Computed values

epsilon-Fe3Ge; r2SCAN; magnetic moment per atom 1.9 Bohr magnetons per atom; vs experiment: net moment 1.5 μB/atom (by magnetisation measurements)
ScZn2SbO6 (R3); r²SCAN+D3(BJ)-ATM; calculated widest band gap in the vicinity of the Fermi level 3.385 eV; calculated highest occupied to lowest unoccupied eigenvalue gap 3.385 eV
C2CuSbSc4 (P-6m2, No. 187), lead incorporated on the antimony sublattice, 1 in 4; HSE12s (remark: doubtful: the cells may differ in a second way, such as a distortion that only some of them made, so their differences needn't come from the stated change); density of electronic states g(E) within roughly 0.4 eV on either side of the Fermi level 0.437 states/eV per atom
chalcopyrite As2CdSi (I-42d, No. 122), molybdenum incorporated on the cadmium sublattice, 25% Mo; r2SCAN; a 5.812 angstrom; c 11.15 angstrom; mean dopant–neighbour distance over the 4 closest atoms 2.460 angstrom; relative variation of the volume per atom -1.747 %
I2Pb3S2 (C2/m, No. 12); PBEsol; cell volume per atom 34 Å3/atom
Se6TiV2, nanosheet; r2SCAN; work function Φ 5.5 eV
AuCl4K (P21/c, No. 14); PET-OMat-S (machine-learned potential); cell volume per atom 31 Å3/atom; vs experiment: volume 27.61 Å³/atom (diffraction)
Co4InO8(0 0 1) slab (F-43m, No. 216), 12.2 Å film; PBEsol (remark: doubtful); work function Φ 5.4 eV
B4RuU(0 1 0) slab (Cmmm, No. 65), 14.0 Å film; PBEsol; work function Φ 3.2 eV
Co7IrNi2 (C2/m, No. 12); PBEsol; v_L (polycrystal) 6.047 km s⁻¹; v_t (polycrystal) 3.269 km s⁻¹; θ_D^el 490.5 K
VMnRuZn (F-43m), (110) surface, 8.3 Å film; PBEsol (remark: doubtful); E_surf 2.3 J m⁻²
HfS6TaZr (Cm, No. 8); HSE06+D3(BJ); calculated band-gap energy 0.0 eV